[vdW-DF] alpha-cristobalite GeO2 (space group P41212, No. 92), (001) face, 10.8-Å-thick slab: ionization potential (IP) = 8.03 eV
[GGA-PBE] GeO8Si3 (space group C2/m, No. 12), Va(Si) (q = 0) defect (site 1 of 2), 36-atom simulation cell (remark: doubtful: the moment doesn't fit the electron count, so bands are partly filled on this k-mesh): total spin moment m_s of the cell = 3.482 μB, largest on-site spin moment = 0.471 μB
[LDA] AlGaNP (space group P3m1, No. 156), (11-20) face, 8.7-Å-thick slab: electron affinity = 4.42 eV
[GGA-PBEsol] Si6Ti2W (space group C222, No. 21), Va(W) (q = 0) defect, 36-atom simulation cell: mean density of states in a window of roughly ±0.4 eV centred on E_F = 0.344 states/eV per atom
[GGA-PBEsol] Al2GaN3 (space group Cm, No. 8): a-axis length = 16.28 angstrom, lattice constant b = 3.135 angstrom, c-axis lattice parameter = 5.061 angstrom, density = 4.260 g/cm^3, nearest-neighbor distance averaged over all atoms = 1.900 angstrom, conventional unit cell angle β = 90.03 °
[HSEsol] alpha-N4Si3 (space group P31c, No. 159), Bi(Si) defect (site 2 of 2), 1-in-12 replacement: calculated largest gap near E_F = 2.518 eV, calculated electronic gap between occupied and empty levels = 0.000 eV [measured: undoped N4Si3 (P31c): optical gap = 5.6 eV (powder, diffuse reflectance edge)]
[LAK] GaInO3 (space group R32, No. 155) (remark: doubtful: it includes the strain energy of another functional's geometry): heat of formation = -2.04 eV/atom
[r²SCAN] Al4AsP3 (space group R3m, No. 160), (11-20) face, 9.8-Å-thick slab: ionization potential (IP) = 5.85 eV
[GGA-PBEsol] Ge2W (space group I4/mmm, No. 139), (001) face, 12.4-Å-thick slab (remark: doubtful: it includes the strain energy of another functional's geometry): surface energy σ = 1.82 J m⁻²
[PBE+D3(BJ)] ReSTe (space group R3m, No. 160): a-axis length = 3.230 angstrom, c-axis lattice parameter = 20.03 angstrom, density = 9.520 g/cm^3, nearest-neighbor distance averaged over all atoms = 2.501 angstrom, mean interlayer distance = 6.677 angstrom
[r²SCAN] SnSi3O8 (space group Immm), neutral O vacancy (site 2 of 3), 48-atom cell: avg. 1NN radial relaxation around the defect (+ outward, − inward) = 0.082 angstrom, maximum displacement of a host atom from its unrelaxed position = 0.310 angstrom
[LDA] rutile O2V, (100) face, 6.9-Å-thick slab (remark: doubtful: it includes the strain energy of another functional's geometry): surface energy σ = 1.04 J m⁻²